DFT results

Calculations on Sb2TaNbC4 [P3m1] (2 + 2 superlattice) with PBE+D3(BJ) yield a formation energy of 0.70 eV/atom.
Calculations on KLiNb2O6 [R3] with DFT-PBE (remark: doubtful: it includes the strain energy of another functional's geometry) yield a formation energy of -2.52 eV/atom.
With SCAN, we obtain for Ta2MoWCN [Pm] (1 + 1 superlattice) a density of states within about 0.4 eV of the Fermi level of 0.449 states/eV per atom.
With HSE06+D3(BJ), we obtain for an atomically thin sheet of SnS2 (two layers, parallel, S over S) an electron affinity of 4.99 eV.
With SCAN, we obtain for an atomically thin sheet of Ti2Te2P (two layers, turned 180°, Te over Te) a work function of 5.01 eV.
With DFT (LDA), we obtain for NbCrAlC [P6_3mc] a density of states within about 0.4 eV of the Fermi level of 0.584 states/eV per atom.
Calculations on Ba2TeSe [P4/mmm] (3 + 3 superlattice) with DFT-PBEsol (remark: doubtful) yield an electron effective mass of 0.35 m_e.
With DFT-PBEsol, we obtain for Cd2MgN2 [I4/mmm] a volume of 15.0 Å³/atom.
Calculations on K2BrI [C2/m] with DFT (LDA) yield a formation energy of -1.88 eV/atom.
With PBE+D3(BJ), we obtain for an atomically thin sheet of InSe (two layers, parallel, Se over In) an ionization potential of 5.64 eV.
With MACE-MPA-0 (machine-learned potential), we obtain for HfZrCN [P-6m2] (2 + 2 superlattice) a bulk modulus of 237 GPa.
Calculations on HfZrSn2O8 [C222] with DFT-PBEsol yield an electron effective mass of 0.46 m_e.
With EAM (force field), we obtain for NiPtAg2Cu4 [P4/mmm] (1 + 1 superlattice) an elastic constant C11 of 194.7 GPa, an elastic constant C12 of 27.06 GPa, an elastic constant C13 of 112.4 GPa, an elastic constant C33 of 154.5 GPa and an elastic constant C44 of 68.91 GPa.
With DFT-PBE, we obtain for AlAg [P4/mmm] (1 + 1 superlattice) a resistivity times mean free path, ρλ (along c) of 8.590 10⁻¹⁶ Ω m².
With revPBE, we obtain for bcc Fe a magnetic moment of 2.12 μB/atom. As measured, it has a saturation moment per atom of 2.22 μB (magnetization).
With DFT (LDA), we obtain for an atomically thin sheet of InTe (two layers, turned 180°, Te over In) an ionization potential of 5.19 eV.
Calculations on LaYNi2C4 [Pmm2] (2 + 2 superlattice) with DFT-PBE yield a mean distance from Y to its 14 nearest neighbours of 2.850 Å.
With HSE06@PBE, we obtain for AlGaPAs [P-4m2] (2 + 2 superlattice) a calculated band gap of 1.85 eV.
Calculations on NiC [Cmcm] with MACE-MPA-0 (machine-learned potential) yield a formation energy of 0.60 eV/atom.
With PBE+D3(BJ), we obtain for a sheet of BeSiCS (two layers, turned 180°, S over C) a lattice constant a of 3.207 Å, a mean distance to the nearest neighbour of 1.890 Å, a height between the outermost atoms of 9.696 Å and a spacing of the two layers' centres of 6.550 Å.
Calculations on HfGeZr2O8 [P1] (2 + 2 superlattice) with DFT-PBE yield a formation energy of -2.95 eV/atom.
With vdW-DF-cx, we obtain for Co2Ni2SiGe3 [Pm] (1 + 1 superlattice) a density of states within about 0.4 eV of the Fermi level of 0.421 states/eV per atom.
Calculations on Sr2ZnMoO6 [Fm-3m] with DFT (LDA) yield a lattice constant a of 7.817 Å, a density of 6.015 g/cm³, a mean distance to the nearest neighbour of 2.079 Å and a mean distance from Sr to its 12 nearest neighbours of 2.764 Å.
With GW (G0W0 from PBE), we obtain for Cu2ScGaO4 [P-3m1] (1 + 1 superlattice) a calculated band gap of 2.23 eV.
Calculations on LiAg [R-3m] (2 + 2 superlattice) with DFT-PBEsol yield a resistivity times mean free path, ρλ (along c) of 17.85 10⁻¹⁶ Ω m².
With DFT-PBE, we obtain for GaAs a bulk modulus of 61 GPa. Experimentally, it has a bulk modulus of 75 GPa (cubic).
Calculations on HfZrTi2Si4 [P-1] (2 + 2 superlattice) with DFT-PBE yield a density of states within about 0.4 eV of the Fermi level of 0.366 states/eV per atom.
Calculations on Ga2Al2As3Sb [C2] with DFT-PBEsol yield an electron effective mass of 0.07 m_e.
Calculations on NiVPt [P4/nmm] (1 + 1 superlattice) with LAK yield a magnetic moment of 0.39 μB/atom.
With DFT-PBE, we obtain for GaP a shear modulus (Hill average) of 51.19 GPa, a Young's modulus (Hill average) of 125.6 GPa, an elastic constant C11 of 125.0 GPa, an elastic constant C12 of 52.34 GPa, an elastic constant C44 of 64.41 GPa and a Poisson's ratio (Hill average) of 0.227. Experiment gives it a shear modulus of 58 GPa (zincblende, isotropic polycrystal average), a Young's modulus of 140 GPa, a C11 of 140.5 GPa (298 K), a C12 of 62.03 GPa, a C44 of 70.47 GPa (single crystal, 300 K) and a Poisson's ratio of 0.305 (298 K).
Calculations on an atomically thin sheet of HfS2 (two layers, parallel, S over Hf) with PET-MAD-S 1.6+D3(BJ) (machine-learned potential) yield a binding energy of the two layers of 0.304 J/m².
Calculations on VSnSe4 [P-3m1] with PBE+D3(BJ) yield a density of states within about 0.4 eV of the Fermi level of 0.498 states/eV per atom, a spin polarisation near the Fermi level of 67.04 % and a largest spin moment on one atom of 1.283 μB.